With HSEsol, we obtain for K2NiF4-type Ba₂O₄Zr (+3% [001] uniaxial strain) an onset of strong absorption (10 per μm) of 5.523 eV, a reflectance at 589 nm of 11.22 %, a refractive index at 589 nm of 2.007, an extinction coefficient at 589 nm of 0.000, a refractive index at 193 nm of 2.690 and an extinction coefficient at 193 nm of 0.794.
With r²SCAN, we obtain for chalcopyrite MgSiAs2 (I-42d) (+1.5% shear strain between [100] and [001]) an onset of strong absorption (10 per μm) of 2.606 eV, a reflectance at 589 nm of 31.30 %, a refractive index at 589 nm of 3.540, an extinction coefficient at 589 nm of 0.010, a refractive index at 193 nm of 1.621 and an extinction coefficient at 193 nm of 2.451.
With mTASK, we obtain for Ga2PN (Amm2) an onset of strong absorption (10 per μm) of 2.732 eV, a reflectance at 589 nm of 23.92 %, a refractive index at 589 nm of 2.898, an extinction coefficient at 589 nm of 0.204, a refractive index at 193 nm of 2.382 and an extinction coefficient at 193 nm of 2.530.
Calculations on Al₅As₅InSb (P3m1) (at 4 GPa) with LAK yield an onset of strong absorption (10 per μm) of 3.171 eV, a reflectance at 589 nm of 27.70 %, a refractive index at 589 nm of 3.222, an extinction coefficient at 589 nm of 0.026, a refractive index at 193 nm of 1.498 and an extinction coefficient at 193 nm of 2.748.
With TASK, we obtain for O₂S (Aea2) an onset of strong absorption (10 per μm) of 4.289 eV, a reflectance at 589 nm of 4.957 %, a refractive index at 589 nm of 1.573, an extinction coefficient at 589 nm of 0.000, a refractive index at 193 nm of 0.653 and an extinction coefficient at 193 nm of 1.190. As measured, O2S (Aea2) has a refractive index of 1.48 (film, at 670 nm, 85 K, two-angle laser interferometry).
Calculations on SrPbGeSe4 (Ama2) (+2.4% shear strain between [100] and [010]) with GGA-PBEsol yield an onset of strong absorption (10 per μm) of 1.925 eV, a reflectance at 589 nm of 38.13 %, a refractive index at 589 nm of 4.096, an extinction coefficient at 589 nm of 0.716, a refractive index at 193 nm of 1.571 and an extinction coefficient at 193 nm of 2.093.
Calculations on K6OSe2 (P-3m1) (+4.5% shear strain between [1-100] and [0001]) with DSH yield an onset of strong absorption (10 per μm) of 4.684 eV, a reflectance at 589 nm of 8.243 %, a refractive index at 589 nm of 1.806, an extinction coefficient at 589 nm of 0.000, a refractive index at 193 nm of 2.570 and an extinction coefficient at 193 nm of 0.530.
Calculations on GeSe₂ (P4₁2₁2) (sheared by +4.5% between the [100] and [001] axes) with SCAN yield an onset of strong absorption (10 per μm) of 2.068 eV, a reflectance at 589 nm of 34.77 %, a refractive index at 589 nm of 3.779, an extinction coefficient at 589 nm of 0.579, a refractive index at 193 nm of 1.944 and an extinction coefficient at 193 nm of 1.832. When unstrained GeSe2 (phase not stated) is measured, the refractive index is 3.32 (at 589 nm, greatest principal value).
Calculations on Ag₂CaS₂ (P3̄m1) (at 20 GPa) with GW (G₀W₀@HSE06) yield an onset of strong absorption (10 per μm) of 4.097 eV, a reflectance at 589 nm of 21.18 %, a refractive index at 589 nm of 2.705, an extinction coefficient at 589 nm of 0.000, a refractive index at 193 nm of 2.728 and an extinction coefficient at 193 nm of 1.677.
Calculations on RhBiSe (P213) with HSE06 yield an onset of strong absorption (10 per μm) of 1.402 eV, a reflectance at 589 nm of 49.59 %, a refractive index at 589 nm of 4.541, an extinction coefficient at 589 nm of 2.308, a refractive index at 193 nm of 1.238 and an extinction coefficient at 193 nm of 1.998.
With HSE06, we obtain for anatase O₂Ti an onset of strong absorption (10 per μm) of 4.218 eV, a refractive index at 589 nm of 2.265, an extinction coefficient at 589 nm of 0.000 and a refractive index at 193 nm of 2.243. Measurements on it find a refractive index of 2.554 (anatase, at 589 nm).
With SOGGA, we obtain for MgCdTe2 (Amm2) (+3% uniaxial strain along [010], other dimensions held) an onset of strong absorption (10 per μm) of 2.453 eV, a reflectance at 589 nm of 27.24 %, a refractive index at 589 nm of 3.170, an extinction coefficient at 589 nm of 0.196, a refractive index at 193 nm of 1.122 and an extinction coefficient at 193 nm of 2.409.